DFT results

Q: What does DFT-r2SCAN give for Cr2RbKO3 (R-3m, rhombohedral) (at 3 GPa)?
A: The volume is 20.3 Å³/atom.

Q: What does DFT-PBE give for TiZrPbSrO6 (Pmm2, orthorhombic) (-3% uniaxial strain along [001])?
A: The volume is 13.7 Å³/atom.

Q: What does DFT-PBEsol give for Ni2Pt2SiGe3 (Pm, monoclinic) (+1.5% biaxial strain in the (010) plane)?
A: The volume is 14.6 Å³/atom.

Task: estimate the DFT-PBEsol result for Hf2CSi (Imm2, orthorhombic).
Answer: volume 14.3 Å³/atom

Q: What does DFT-PBE give for B2 AlCo (Pm-3m, cubic) (at 3 GPa)?
A: The volume is 11.5 Å³/atom.

Task: estimate the EAM (force field) result for Ru.
Answer: volume 13.6 Å³/atom
In experiments on it, the volume is 13.55 Å³/atom (diffraction).

Q: What does PET-OMat-S (machine-learned potential) give for Nb2CN (Imma) (-1% uniaxial strain along [100])?
A: The volume is 11.2 Å³/atom.

Task: estimate the MS2 result for SnO2 (P3221).
Answer: volume 16.6 Å³/atom
As measured, SnO2 (P42/mnm) has a volume of 11.92 Å³/atom (diffraction).